DFT results

With PBEsol, we obtain for monoclinic ordered PdGe0.5Si0.5 in P21, #4 (biaxial ε_∥ = +1.2%, (001) plane) a unit-cell parameter a of 5.023 Å, a unit cell dimension b of 4.775 Å, a unit cell dimension c of 5.008 Å, a crystal density of 8.730 g/cc, a mean nearest-neighbor separation of 2.500 Å and a shortest Pd–neighbor distance in the first coordination shell of 2.444 Å.
With PBE, we obtain for SrSnNbTiO6 in F-43m (at 2.5 GPa) a unit-cell parameter a of 7.972 Å, a crystal density of 5.809 g/cc, a mean nearest-neighbor separation of 2.151 Å, a shortest Nb–neighbor distance in the first coordination shell of 2.006 Å, a maximum distance from Nb to its first-shell neighbors of 2.006 Å and a ΔV/V_0 of -1.407 %.
Calculations on NaGdO2 in I41/amd (+2% biaxial strain in the (001) plane) with PBE yield a unit-cell parameter a of 4.771 Å, a unit cell dimension c of 10.37 Å, a crystal density of 5.971 g/cc, a mean nearest-neighbor separation of 2.337 Å, a shortest O–neighbor distance in the first coordination shell of 2.315 Å and a maximum distance from O to its first-shell neighbors of 2.402 Å. Measurements on unstrained NaGdO2 (I41/amd) find a = 4.661, c = 10.519 Å (diffraction).
Calculations on hexagonal Mn2Se3O9 in P63/m, #176 with PBE+U yield a unit-cell parameter a of 8.252 Å and a unit cell dimension c of 7.668 Å.
Calculations on monoclinic MgZn6O7 in C2/m, #12 (uniaxial strain ε = +2.4% along [010]) with PBEsol yield a unit-cell parameter a of 12.99 Å, a unit cell dimension b of 3.091 Å, a unit cell dimension c of 7.345 Å, a crystal density of 6.402 g/cc, a mean nearest-neighbor separation of 2.103 Å and a shortest Zn–neighbor distance in the first coordination shell of 2.099 Å.
With r2SCAN, we obtain for monoclinic ordered Mg0.25Zn0.75O in Cm, #8 a unit-cell parameter a of 11.80 Å, a unit cell dimension b of 3.254 Å, a unit cell dimension c of 5.615 Å, a crystal density of 4.982 g/cc, a mean nearest-neighbor separation of 1.968 Å and a conventional unit cell angle β of 118.4 deg.
Calculations on monoclinic ordered In0.75Al0.25N in C2/m, #12 (uniaxial strain ε = -1% along [001]) with PBEsol yield a unit-cell parameter a of 10.12 Å, a unit cell dimension b of 4.564 Å, a unit cell dimension c of 8.935 Å, a crystal density of 7.686 g/cc, a mean nearest-neighbor separation of 2.147 Å and a shortest Al–neighbor distance in the first coordination shell of 2.045 Å.
Calculations on beta-InSe in P63/mmc, #194 (biaxial ε_∥ = +1.6%, (0001) plane) with PBE+D3(BJ) yield a unit-cell parameter a of 4.098 Å, a unit cell dimension c of 16.59 Å, a crystal density of 5.337 g/cc, a mean nearest-neighbor separation of 2.676 Å, a shortest Se–neighbor distance in the first coordination shell of 2.676 Å and a maximum distance from Se to its first-shell neighbors of 2.676 Å. In experiments on unstrained InSe (hexagonal, P63/mmc), the density is 5.55 g/cm³. In experiments on unstrained InSe (β, P63/mmc), a = 4, c = 16.62 Å (exfoliated flakes, X-ray diffraction).
With PBE, we obtain for In3GaAlSb5 in Cm (+3% biaxial strain in the (100) plane) a unit-cell parameter a of 15.15 Å, a unit cell dimension b of 4.719 Å, a unit cell dimension c of 11.53 Å, a crystal density of 4.956 g/cc, a mean nearest-neighbor separation of 2.777 Å and a shortest Ga–neighbor distance in the first coordination shell of 2.703 Å.
Calculations on liberite (Li2BeSiO4) with PBEsol yield a unit-cell parameter a of 4.697 Å, a unit cell dimension b of 4.939 Å, a unit cell dimension c of 7.689 Å, a crystal density of 2.704 g/cc, a mean nearest-neighbor separation of 1.714 Å and a conventional unit cell angle β of 127.6 deg. In the lab, it shows a = 4.702 Å (single crystal, single-crystal X-ray diffraction, on the paper's own axes) and a density of 2.688 g/cm³ (liberite).
With PBE, we obtain for LiC in Immm (-1% biaxial strain in the (001) plane) a unit-cell parameter a of 3.592 Å, a unit cell dimension b of 4.782 Å, a unit cell dimension c of 5.387 Å, a crystal density of 1.360 g/cc, a mean nearest-neighbor separation of 1.718 Å and a shortest C–neighbor distance in the first coordination shell of 1.257 Å. In the lab, LiC (Immm) shows a = 3.652, b = 4.831, c = 5.434 Å (diffraction, on the paper's own axes). In the lab, unstrained LiC (orthorhombic, Immm) shows a density of 1.31 g/cm³ (X-ray).
With PBEsol, we obtain for orthorhombic AuTe2I in Pmma, #51 a unit-cell parameter a of 12.39 Å, a unit cell dimension b of 4.080 Å, a unit cell dimension c of 4.730 Å, a crystal density of 8.043 g/cc, a mean nearest-neighbor separation of 2.851 Å and a shortest I–neighbor distance in the first coordination shell of 3.302 Å. When it is measured, a = 12.579, b = 4.056, c = 4.741 Å (diffraction, on the paper's own axes).
Calculations on rhombohedral PbGeCSe in R3m, #160 with rev-vdW-DF2 yield a unit-cell parameter a of 3.252 Å, a unit cell dimension c of 26.21 Å, a crystal density of 7.696 g/cc and a mean nearest-neighbor separation of 2.218 Å.
Calculations on tetragonal GaSb in P4/mmm, #123 (under an applied pressure of 6 GPa) with PBEsol yield a unit-cell parameter a of 3.172 Å, a unit cell dimension c of 4.187 Å, a crystal density of 7.548 g/cc, a mean nearest-neighbor separation of 3.068 Å, a shortest Ga–neighbor distance in the first coordination shell of 3.068 Å and a maximum distance from Ga to its first-shell neighbors of 3.172 Å. Experiment gives GaSb (F-43m) at ambient pressure a density of 5.6137 g/cm³ (single crystal, 298 K).
With PBE, we obtain for RuCoPtSi6 in Imm2 (+0.75% biaxial strain in the (100) plane) a unit-cell parameter a of 3.832 Å, a unit cell dimension b of 6.228 Å, a unit cell dimension c of 11.04 Å, a crystal density of 6.600 g/cc, a mean nearest-neighbor separation of 2.352 Å and a shortest Co–neighbor distance in the first coordination shell of 2.306 Å.
With PBEsol, we obtain for trigonal Na6S5O in P31m, #157 (biaxial ε_∥ = +1.2%, (0001) plane) a unit-cell parameter a of 7.520 Å, a unit cell dimension c of 5.192 Å, a crystal density of 2.052 g/cc, a mean nearest-neighbor separation of 2.275 Å, a shortest Na–neighbor distance in the first coordination shell of 2.325 Å and a maximum distance from Na to its first-shell neighbors of 3.232 Å.
With PBEsol, we obtain for RuAl2 in I4/mmm (at 5 GPa) a unit-cell parameter a of 3.100 Å, a unit cell dimension c of 8.354 Å, a crystal density of 6.414 g/cc, a mean nearest-neighbor separation of 2.566 Å, a shortest Al–neighbor distance in the first coordination shell of 2.566 Å and a maximum distance from Al to its first-shell neighbors of 3.100 Å. In experiments on RuAl2 (Fddd) at ambient pressure, the density is 6.206 g/cm³ (X-ray).
Calculations on RuCo6Ni in Pm with PBEsol yield a unit-cell parameter a of 4.315 Å, a unit cell dimension b of 2.480 Å, a unit cell dimension c of 8.210 Å, a crystal density of 9.851 g/cc, a mean nearest-neighbor separation of 2.444 Å and a conventional unit cell angle β of 99.98 deg.
With PBEsol, we obtain for Co3NiSi8 in C2/m a unit-cell parameter a of 12.50 Å, a unit cell dimension b of 3.762 Å, a unit cell dimension c of 6.514 Å, a crystal density of 5.068 g/cc, a mean nearest-neighbor separation of 2.294 Å and a conventional unit cell angle β of 100.1 deg.
Calculations on monoclinic ordered WS1.5Se0.5 in Cm, #8 (under an applied pressure of 2 GPa) with PBE+D3(BJ) yield a unit-cell parameter a of 12.14 Å, a unit cell dimension b of 3.173 Å, a unit cell dimension c of 5.490 Å, a crystal density of 8.624 g/cc, a mean nearest-neighbor separation of 2.421 Å and a shortest W–neighbor distance in the first coordination shell of 2.398 Å.
With PBEsol, we obtain for monoclinic Ge2HfN4 in Pm, #6 (biaxial ε_∥ = +4.5%, (010) plane) a unit-cell parameter a of 8.471 Å, a unit cell dimension b of 3.133 Å, a unit cell dimension c of 8.679 Å, a crystal density of 6.096 g/cc, a mean nearest-neighbor separation of 1.915 Å and a shortest N–neighbor distance in the first coordination shell of 1.884 Å.
Calculations on monoclinic TaNb2CN2 in C2/m, #12 (under an applied pressure of 8 GPa) with PBE yield a unit-cell parameter a of 16.27 Å, a unit cell dimension b of 3.111 Å, a unit cell dimension c of 5.377 Å, a crystal density of 10.52 g/cc, a mean nearest-neighbor separation of 2.191 Å and a shortest C–neighbor distance in the first coordination shell of 2.175 Å.
Calculations on L10 CoNi in P4/mmm, #123 with PBEsol yield a unit-cell parameter a of 2.427 Å, a unit cell dimension c of 3.531 Å, a crystal density of 9.393 g/cc, a mean nearest-neighbor separation of 2.427 Å, a shortest Ni–neighbor distance in the first coordination shell of 2.427 Å and a maximum distance from Ni to its first-shell neighbors of 2.462 Å.
With r2SCAN, we obtain for orthorhombic Mg3SnSe2Te2 in Pmmm, #47 a unit-cell parameter a of 4.103 Å, a unit cell dimension b of 5.987 Å, a unit cell dimension c of 8.252 Å, a crystal density of 4.954 g/cc and a mean nearest-neighbor separation of 2.872 Å.
Calculations on MnFeCo3Ni3 in R-3m (+0.8% biaxial strain in the (0001) plane) with PBEsol yield a unit-cell parameter a of 4.961 Å, a unit cell dimension c of 12.09 Å, a crystal density of 8.966 g/cc, a mean nearest-neighbor separation of 2.472 Å, a shortest Fe–neighbor distance in the first coordination shell of 2.472 Å and a maximum distance from Fe to its first-shell neighbors of 2.481 Å.
Calculations on GaInAl2N4 in P4/mmm with PBEsol yield a unit-cell parameter a of 3.037 Å, a unit cell dimension c of 8.534 Å, a crystal density of 6.213 g/cc and a mean nearest-neighbor separation of 2.041 Å.
With PBEsol, we obtain for orthorhombic Cs2CoSiO4 in Cmc21, #36 (ferromagnetic) a unit-cell parameter a of 5.780 Å, a unit cell dimension b of 12.34 Å, a unit cell dimension c of 8.074 Å, a crystal density of 4.809 g/cc and a mean nearest-neighbor separation of 2.020 Å. When Cs2CoSiO4 (Cmc21) is measured, a = 5.825, b = 12.433, c = 8.157 Å (diffraction, on the paper's own axes).
Calculations on rhombohedral Ti2TaWCo8 in R3m, #160 with PBE yield a unit-cell parameter a of 4.701 Å, a unit cell dimension c of 23.04 Å, a crystal density of 10.53 g/cc, a mean nearest-neighbor separation of 2.465 Å, a shortest Ta–neighbor distance in the first coordination shell of 2.713 Å and a maximum distance from Ta to its first-shell neighbors of 2.926 Å.
Calculations on olivine-type Mg2SnS4 with PBE yield a unit-cell parameter a of 13.10 Å, a unit cell dimension b of 7.594 Å, a unit cell dimension c of 6.269 Å, a crystal density of 3.148 g/cc, a mean nearest-neighbor separation of 2.456 Å and a shortest Sn–neighbor distance in the first coordination shell of 2.389 Å. As measured, it has a = 12.967, b = 7.511, c = 6.226 Å (single crystal, 296 K, single-crystal X-ray diffraction, on the paper's own axes) and a density of 3.237 g/cm³ (orthorhombic, single crystal, calculated from X-ray cell).
With PBE, we obtain for rhombohedral La3YO6 in R-3, #148 (biaxial ε_∥ = -3%, (0001) plane) a unit-cell parameter a of 9.861 Å, a unit cell dimension c of 12.27 Å, a crystal density of 5.801 g/cc, a mean nearest-neighbor separation of 2.301 Å, a shortest O–neighbor distance in the first coordination shell of 2.269 Å and a maximum distance from O to its first-shell neighbors of 2.545 Å.
With PBE, we obtain for YZrS2 in R-3m (at 12 GPa) a unit-cell parameter a of 3.693 Å, a unit cell dimension c of 18.02 Å, a crystal density of 5.718 g/cc, a mean nearest-neighbor separation of 2.590 Å, a shortest Y–neighbor distance in the first coordination shell of 2.644 Å and a maximum distance from Y to its first-shell neighbors of 2.644 Å.
Calculations on trigonal SnSi2C3 in P3m1, #156 with PBE yield a unit-cell parameter a of 3.264 Å, a unit cell dimension c of 16.12 Å, a crystal density of 4.709 g/cc and a mean nearest-neighbor separation of 1.931 Å.